Simulation summary

| Compound | Space group | System | Method | Remark | Result | measured |
|---|---|---|---|---|---|---|
| orthorhombic LiEuBi intermetallic | Pnma, #62 | - | PBE+U | - | calculated E_g sampled on the k-grid (possibly larger than the full-zone gap, set to 0 when less than 0.1 eV) 0.26 eV | - |
| rhombohedral PbSi6C7 | R3m, #160 | - | PBE | doubtful: it includes the strain energy of another functional's geometry | enthalpy of formation 0.16 eV per atom | - |
| Rh | - | at 6 GPa | PET-OMAD-S (machine-learned potential) | - | cell volume per atom 13.2 A^3/atom | Rh (Fm-3m) at ambient pressure: volume 13.75 Å³/atom (diffraction) |
| CuAu-I Al0.5Ga0.5As | - | - | PBE | - | cell volume per atom 23.7 A^3/atom | - |
| TiB | Pnma | +2% biaxial strain in the (001) plane | PBEsol | - | N(E) within ~0.2 eV of E_F 0.510 states/eV per atom; total energy per atom referenced to zero strain 12.34 meV per atom; mean biaxial stress (tension positive) 10.20 GPa | - |
| cubic CoTi2 intermetallic | Fm-3m, #225 | - | WC | - | enthalpy of formation -0.02 eV per atom | - |
| cubic perovskite KZnF3 | - | -2.4% uniaxial strain along [001] | PBE | - | lowest zone-centre optic mode frequency (negative when imaginary) 115.2 cm-1; orientationally averaged electronic relative permittivity ε_r,∞ 2.377; direction-averaged n(0) 1.542; refractive index difference n_e − n_o -0.002 | unstrained KZnF3 (Pm-3m): electronic permittivity 2.17 (single crystal, infrared reflectivity at room temperature), refractive index 1.53 (at 589 nm) |
| monoclinic ordered Ge0.125Si0.875 | Cm, #8 | at 1.5 GPa | PBEsol | - | maximum distance from Si to its first-shell neighbors 2.385 Å; ΔV/V -1.582 % | - |
| hexagonal Pb5HgS6 (lead mercury sulfide) | P-6m2, #187 | - | PBEsol | - | enthalpy of formation -0.38 eV per atom | - |
| InVO4-V | - | - | LDA+U | - | calculated minimum direct band gap 1.849 eV | - |
| rhombohedral ScZnAlO4 (scandium zinc aluminum oxide) | R3m, #160 | - | PET-OMAD-S (machine-learned potential) | without LO-TO splitting | highest Γ-point phonon frequency 685 cm-1 | - |
| Y6ScGaN8 | C2/m | - | PBEsol | - | cell volume per atom 13.3 A^3/atom | - |
| rhombohedral PbSnSeTe | R3m, #160 | - | PBE | - | cell volume per atom 31.6 A^3/atom | - |
| monoclinic CrMn3O8 (chromium manganese oxide) | C2/m, #12 | -0.8% uniaxial strain along [001] | optB88-vdW | - | net spin moment 0.09 μB/atom | - |
| cubic CaB6 (calcium boride) | Pm-3m, #221 | +1.6% biaxial strain in the (110) plane | r²SCAN+rVV10 | - | cell volume per atom 10.3 A^3/atom | unstrained CaB6 (Pm-3m): volume 10.17 Å³/atom (diffraction) |
| monoclinic Cd6ZnSTe6 | Cm, #8 | - | Stillinger-Weber (force field) | - | cell volume per atom 31.7 A^3/atom | - |
| triclinic Ca2FeAl2O6 (calcium iron aluminum oxide) | P1, #1 | - | PBE+U | - | enthalpy of formation -2.88 eV per atom | - |
| cubic HfSiO4 | F-43m, #216 | - | PBE | - | VRH shear modulus G 21.93 GPa; aggregate Young's modulus Y (VRH) 61.57 GPa; VRH Poisson's ratio 0.404; longitudinal sound velocity v_l (polycrystalline) 6.518 km/s; polycrystalline shear wave velocity 2.621 km/s | HfSiO4 (I41/amd): Young's modulus 297 GPa (powder, nanoindentation) |
| hexagonal Ta2NbN3 (tantalum niobium nitride) | P-6, #174 | - | SevenNet-l3i5 (machine-learned potential) | - | enthalpy of formation -1.16 eV per atom | - |
| MnI2 | P4/mmm | - | LDA | not the ground state | cell volume per atom 41.4 A^3/atom | - |
| cubic Cs2AgYCl6 (cesium silver yttrium chloride) | Fm-3m, #225 | -1% biaxial strain in the (001) plane | HSE06@PBE | - | calculated minimum direct band gap 5.829 eV | - |
| cubic LaGeAlTiO6 | F-43m, #216 | - | PBE | doubtful | harmonic mean of the directional hole effective masses 1.251 mₑ | - |
| Ba2ZrTe4 | I4/mmm | -1.6% biaxial strain in the (001) plane | PBEsol | - | lattice strain perpendicular to the (001) planes 1.103 % | - |
| tetragonal CeO2 (cerium oxide) | I41/amd, #141 | - | HSE06 | - | calculated bandgap 3.48 eV | CeO2 (fluorite, Fm-3m): band gap 3.23 eV (diffuse reflectance) |